Computed values

GdNi<sub>4</sub>Ga<sub>2</sub>Al in #166 by HISS => volume per atom 14.3 Å³ per atom
ZrNH in #216 by SevenNet-l3i5 (machine-learned potential) => volume per atom 10.8 Å³ per atom
pyrite-type SiO<sub>2</sub> by r²SCAN-L => volume per atom 7.4 Å³ per atom [measured: SiO2 (P3221): volume 12.56 Å³/atom (diffraction)]
beta-WC by LDA => volume per atom 10.2 Å³ per atom [measured: WC (P-6m2): volume 10.38 Å³/atom (300 K, diffraction)]
CuAgHgSnTe<sub>4</sub> in #82 by r2SCAN => volume per atom 32.0 Å³ per atom
LiZrPdGa in P-43m by PBEsol => volume per atom 15.5 Å³ per atom
ZrNbCr<sub>2</sub>Ge<sub>2</sub> in #99 by PBEsol => volume per atom 15.1 Å³ per atom
Ti<sub>4</sub>SnC<sub>2</sub>Se in #187 by PET-MAD-S 1.6 (machine-learned potential) => volume per atom 14.2 Å³ per atom
Mo<sub>3</sub>Co<sub>4</sub>Ni<sub>5</sub> in #123, -0.75% [110] uniaxial strain by PET-OMat-S (machine-learned potential) => volume per atom 11.7 Å³ per atom
BiSb<sub>2</sub>Te<sub>4</sub> in #166 by LDA => volume per atom 31.6 Å³ per atom
CrRh4RuAl2 in P4/mmm by r2SCAN => volume per atom 13.6 Å³ per atom
cubic CsPbCl3 in Pm-3m by PBEsol => volume per atom 35.6 Å³ per atom [measured: volume 35.22 Å³/atom (diffraction)]
hexagonal close-packed Al, external pressure of 5 GPa by r2SCAN => volume per atom 15.2 Å³ per atom [measured: Al (Fm-3m) at ambient pressure: volume 16.60 Å³/atom (diffraction)]
La<sub>3</sub>Y<sub>3</sub>P<sub>2</sub>As<sub>4</sub> in #5, +1.5% [010] uniaxial strain by r2SCAN => volume per atom 26.8 Å³ per atom
KSc<sub>2</sub>I<sub>6</sub> in #162 by r2SCAN => volume per atom 42.4 Å³ per atom
TiRh<sub>3</sub> in #194 by MACE-MPA-0 (machine-learned potential) => volume per atom 14.2 Å³ per atom [measured: TiRh3 (Pm-3m): volume 13.96 Å³/atom (diffraction)]
BaFe<sub>4</sub>O<sub>7</sub> in #176 by rigid-ion Morse (force field) (remark: not the ground state) => volume per atom 13.0 Å³ per atom [measured: volume 13.27 Å³/atom (diffraction)]
GeSn<sub>6</sub>C in #160 by GFN1-xTB (tight binding) => volume per atom 28.1 Å³ per atom
U<sub>2</sub>IrC<sub>2</sub> in #139 by MACE-MPA-0 (machine-learned potential) => volume per atom 15.1 Å³ per atom [measured: volume 15.12 Å³/atom (diffraction)]
C2Cl4N3P in Cmcm, -2% uniaxial strain along [001] by r²SCAN+rVV10 => volume per atom 18.6 Å³ per atom
Ga<sub>3</sub>AlNSb<sub>3</sub> in #25 by PET-OMat-S (machine-learned potential) => volume per atom 23.9 Å³ per atom
CdTaNi<sub>2</sub> in #123 by r2SCAN => volume per atom 14.9 Å³ per atom
Au<sub>5</sub>SnAs<sub>2</sub> in #71 by HSE12s => volume per atom 19.9 Å³ per atom
TaIr<sub>3</sub>Al<sub>2</sub> in #123 by r2SCAN => volume per atom 14.2 Å³ per atom